{"compound": "AgGa₇Al₈Sb₁₆", "space_group": "P1", "method": "HSEsol", "net moment [μB/atom]": 0.0}
{"compound": "antiperovskite Sc₃InN", "method": "RPA on RPBE's orbitals, for r2SCAN+rVV10's lowest face", "surface energy by the RPA [J/m²]": 1.57}
{"compound": "chalcopyrite zinc silicon arsenide", "method": "HSE06+D3", "net moment [μB/atom]": 0.0}
{"compound": "TiO(SO₄) (titanium(IV) oxysulfate)", "space_group": "Pnma", "method": "DFT-HSE06", "remark": "or more", "electron mass in HSE06, in the heaviest direction [mₑ]": 50}
{"compound": "LiCaN", "space_group": "Pnma", "method": "r2SCAN+rVV10", "density [g/cm³]": 2.41, "energy above competing phases [meV/atom]": -41, "cohesive energy [eV/atom]": 3.69}
{"compound": "mullite-type Bi₂Ga₄O₉", "method": "DFT-HSE06", "theoretical least direct gap [eV]": 4.28, "experiment": "band gap 2.75 eV (powder)"}
{"compound": "Li3SbS4", "space_group": "Pmn21", "method": "r2SCAN+rVV10", "energy of formation [eV/atom]": -1.0}
{"compound": "K₂Pt₄As₂P", "space_group": "I4̄m2", "method": "DFT-r2SCAN", "volume [Å³/atom]": 20}
{"compound": "Ca₂V₂O₇ (calcium pyrovanadate)", "space_group": "C2/m", "method": "DFT-r2SCAN", "density [g/cm³]": 3.02, "energy above competing phases [meV/atom]": -47, "cohesive energy [eV/atom]": 6.05}
{"compound": "Hf₂Ge", "space_group": "I4/mcm", "system": "(1 1 2) facet", "method": "DFT-PBEsol", "work function [eV]": 3.7}
{"compound": "Chevrel-phase lanthanum molybdenum sulfide", "system": "(112̄0) facet", "method": "RPBE", "adsorption energy of O by RPBE [eV]": 0.13, "adsorption energy of C by RPBE [eV]": 3.31, "adsorption energy of C less that of O by RPBE [eV]": 3.178}
{"compound": "Fe₇Co₄Ga", "space_group": "C2/m", "method": "DFT-r2SCAN", "density [g/cm³]": 8.32, "energy above competing phases [meV/atom]": 21, "cohesive energy [eV/atom]": 4.70, "states at Fermi level [per eV per atom]": 0.30}
{"compound": "MgTiN2", "space_group": "R-3m", "method": "r2SCAN+rVV10", "shear modulus [GPa]": 174, "Young's modulus [GPa]": 413}
{"compound": "Ti₂WGa", "space_group": "P4/mmm", "system": "(0 0 1) facet", "method": "DFT-r2SCAN", "adsorption energy of F by r2SCAN [eV]": -2.238}
{"compound": "orthorhombic thallous iodide", "method": "DFT-HSE06", "theoretical least direct gap [eV]": 2.63, "theoretical band gap with spin-orbit coupling [eV]": 2.09, "experiment": "band gap 2.8 eV"}
{"compound": "Sr₂(O₂)F₂", "space_group": "C2/m", "method": "an optimally tuned hybrid (PBE-based, with a spin-orbit correction)", "theoretical excess of the least direct gap over the band gap, by the optimally tuned hybrid [eV]": 0.33}
{"compound": "α-bismuth niobate", "system": "interstitial Al atom", "method": "r2SCAN, against HSE06's band edges", "defect's deepest level, from the nearer band edge [eV]": 0.72}
{"compound": "YZr₁₅Si₁₆", "space_group": "Cm", "system": "dilute Y impurity", "method": "DFT-r2SCAN", "heat of solution of the dopant [eV]": -1.35, "heat of solution of the dopant at saturation [eV]": 0.44, "change of volume by one atom of the dopant [Å³]": 6.7, "binding energy of the dopant with a vacancy [eV]": 0.09}
{"compound": "Co₅Al₃", "space_group": "Cmmm", "method": "DFT-PBEsol", "net moment [μB/atom]": 0.5}
{"compound": "Ag12Zn11In12WSe36", "space_group": "Cm", "method": "r2SCAN+rVV10", "net moment [μB/atom]": 0.0}
{"compound": "Sc₂AsSe", "space_group": "P6₃/mmc", "method": "DFT-r2SCAN", "elongation of the equilibrium shape": 1.26, "flatness of the equilibrium shape": 1, "share of the equilibrium shape on its main form of face [%]": 51, "mean surface energy of the equilibrium shape [J/m²]": 1.004, "formation energy of a 5 nm particle [eV per atom]": -1.602, "sphericity of the equilibrium shape": 0.94}
{"compound": "Mn3Pt", "space_group": "P63/mmc", "system": "(30-31) surface", "method": "DFT-r2SCAN", "work function [eV]": 4.3}
{"compound": "Sc3FeC4", "space_group": "Immm", "method": "DFT-r2SCAN", "density [g/cm³]": 4.41, "energy above competing phases [meV/atom]": -16, "cohesive energy [eV/atom]": 6.40, "states at Fermi level [per eV per atom]": 0.37}
{"compound": "BaTa₂O₆ (barium metatantalate)", "space_group": "Fm3̄m", "system": "(1 0 0) facet", "method": "DFT-r2SCAN", "semilocal electron affinity [eV]": 3.01, "semilocal ionisation energy [eV]": 5.51}